[HSE03] ZnSiO3 [Cm]: calculated direct gap E_g,dir = 2.201 eV
[PBEsol+D3(BJ)] CdS [P6_3/mmc, no. 194], -1% [11-20] uniaxial strain: calculated direct gap E_g,dir = 0.602 eV; vs measured: unstrained CdS (wurtzite, P63mc): band gap 2.58 eV (exciton reflectance)